Calculated properties

We ran rVV10 on trigonal GaGe₂SbTe₅ (No. 156) ((0001) plane strained biaxially by -0.75%) and found that its volume is 29.8 Å³/atom.
We ran PBEsol on NiCoAl2 (P4/mmm) and found that its volume is 11.5 Å³/atom.
When monoclinic ordered Si₀.₅Ge₀.₂₅Sn₀.₂₅ (No. 6) ((010) plane strained biaxially by +4.5%) is calculated with GFN1-xTB (tight binding), the volume is 25.3 Å³/atom.
In the lab, CdF2 (C1 (fluorite), Fm-3m) shows a formation enthalpy of -700.4 kJ/mol (298.15 K). We ran PET-MAD-S 1.6 (machine-learned potential) on trigonal CdF₂ (No. 152) and found that its formation energy is -2.34 eV/atom.
We ran LDA on Ta4C5 (I4/m) (remark: doubtful: it includes the strain energy of another functional's geometry) and found that its formation energy is -0.18 eV/atom.
When rhombohedral CuO₂Rb₃ (No. 167) is calculated with PBE, the electron effective mass is 0.66 m_e.
When rhombohedral C₅Cr₂Hf₂Nb (No. 160) ((101̄0)-layered antiferromagnetic order) is calculated with PBE, the calculated band gap is 0.00 eV.
We ran MS2 on CdZn9 (Amm2) and found that its calculated band gap is 0.00 eV.
When Ca2WN2 (C2/m) (-1.5% biaxial strain in the (100) plane) is calculated with PBE, the volume is 16.4 Å³/atom.
As measured, CdS (P63mc) has a density of 4.9 g/cm³ and a = 4.136, c = 6.714 Å. When greenockite (CdS) is calculated with PBEsol, the density is 4.833 g/cm³, the mean distance to the nearest neighbour is 2.525 Å, the lattice constant a is 4.130 Å, the lattice constant c is 6.722 Å and the mean distance from the Cd site to its 4 nearest neighbours is 2.526 Å.
We ran PBE on rhombohedral C₂GaTa (No. 160) and found that its formation energy is 0.27 eV/atom.
When Fe2Ni (C2/m) (+1% biaxial strain in the (001) plane) is calculated with PBE, the calculated band gap is 0.00 eV.
When monoclinic LaO₄Ta (No. 13) is calculated with HSE06@PBE, the calculated smallest direct gap is 6.124 eV.
We ran EAM (force field) on monoclinic Fe₂Ni₈PdPt (No. 6) and found that its lowest optical phonon at the zone centre (negative if imaginary) is 65.99 cm⁻¹.
We ran MS2 on trigonal MnReSb₂Yb (No. 156) (remark: 4f moments left out) and found that its magnetic moment is 0.60 μB/atom.
We ran SevenNet-l3i5 (machine-learned potential) on monoclinic AlLu₃O₆ (No. 6) and found that its volume is 13.1 Å³/atom.